DFT results

CsCl-type SiCo / DFT (PBEsol) (remark: doubtful: the cell is unstable against strain in DFT) / bulk modulus B0 231 GPa; vs measured: SiCo (P213): bulk modulus 207 GPa
NaTl-type LiCd in Fd-3m / DFT (PBEsol) / bulk modulus B0 43 GPa
Pb4C3Ge in P-4m2 / PET-OMat-S (machine-learned potential) / bulk modulus B0 64 GPa
PbSi2C3 in I-4m2 / DFT (PBEsol) / bulk modulus B0 175 GPa
SnCdAs2 in P-4m2 / DFT (PBEsol) / bulk modulus B0 55 GPa
AuLi3 in Fm-3m / PET-OMAD-S (machine-learned potential) / bulk modulus B0 37 GPa
ZrN in P6_3/mmc / DFT (PBE) / bulk modulus B0 246 GPa; vs measured: ZrN (Fm-3m): bulk modulus 216 GPa (single crystal, from measured single-crystal elastic constants)
In4TeSeS2 in P3m1 / DFT (LDA) / bulk modulus B0 34 GPa
V2SiGe in Pmmm / PET-OMAD-S (machine-learned potential) / bulk modulus B0 170 GPa
AlGa2PAs2 in I-4m2 / DFT (PBE) / bulk modulus B0 68 GPa
PbSnSi6 in R3m / MACE-MPA-0 (machine-learned potential) / bulk modulus B0 60 GPa
MoTaC2 in P-6m2 / PET-OMat-S (machine-learned potential) / bulk modulus B0 241 GPa
Sn3AgAu2 in R-3c / DFT (PBEsol) / bulk modulus B0 85 GPa
bcc Ta / DFT (PBE) / bulk modulus B0 195 GPa; vs measured: bulk modulus 194 GPa (isothermal, pressure derivative fixed from ultrasonics, diamond anvil cell XRD)
CrHf5N6 in P4/mmm / MACE-MPA-0 (machine-learned potential) / bulk modulus B0 269 GPa
half-Heusler BiPdY / DFT (PBEsol) / bulk modulus B0 88 GPa
α′-InAg3 / DFT (r2SCAN) / bulk modulus B0 91 GPa
ScMgS2I in I-4m2 / PET-MAD-S 1.6+D3(BJ) (machine-learned potential) / bulk modulus B0 54 GPa
Ga4P2AsSb in I-4 / PET-MAD-S 1.6+D3(BJ) (machine-learned potential) / bulk modulus B0 68 GPa
InN / DFT (PBE) / bulk modulus B0 121 GPa; vs measured: bulk modulus 139 GPa (wurtzite, X-ray)
NiSi in F-43m / GFN1-xTB (tight binding) (remark: doubtful: the cell is unstable against strain in DFT) / bulk modulus B0 130 GPa; vs measured: NiSi (Pnma): bulk modulus 165 GPa (powder, 300 K, synchrotron X-ray diffraction in a diamond anvil cell)
HfBaO2S in P4/mmm, at 3 GPa / DFT (PBE) / bulk modulus B0 128 GPa
Cu2S in Cmcm / SevenNet-l3i5 (machine-learned potential) / bulk modulus B0 41 GPa
ordered Si0.5Ge0.5 in Cm / DFT (PBE) / bulk modulus B0 74 GPa